Calculated properties

Compound & Space group & System & Functional & Result & measured \\
\hline
SnPtS₄ & #74 & - & r2SCAN meta-GGA & mean electron effective mass 0.45 m_e & - \\
Sc₄Au₄Cu₃Ag & #107 & - & r2SCAN meta-GGA & density 10.25 g/cm³; mean distance to the nearest neighbour 2.787 Å; lattice constant a 4.879 Å; lattice constant c 17.23 Å; mean distance from Ag to its 10 nearest neighbours 2.845 Å; mean distance from Cu to its 10 nearest neighbours 2.815 Å & - \\
Sr₂Y₂CuAgSe₆ & #38 & - & r2SCAN meta-GGA & calculated smallest direct gap 1.710 eV & - \\
Zr₆AuSn & #200 & - & DFT (PBEsol) & bulk modulus 121 GPa & - \\
Cs2CdBr & Cmcm & - & HSE06 hybrid DFT & calculated band gap 0.00 eV & - \\
Y₂BiO₂ & #139 & +3% uniaxial strain along [100] & DFT (PBEsol) & density of states within about 0.2 eV of the Fermi level 0.125 states/eV per atom; uniaxial stress, positive in tension 2.571 GPa & - \\
Mg2Si & Fm-3m & +3% biaxial strain in the (110) plane & B3LYP & volume 22.5 Å³/atom & unstrained Mg2Si (Fm-3m): volume 21.34 Å³/atom (diffraction) \\
BeZnS₂ & #122 & - & mBJ & mean electron effective mass 0.44 m_e & - \\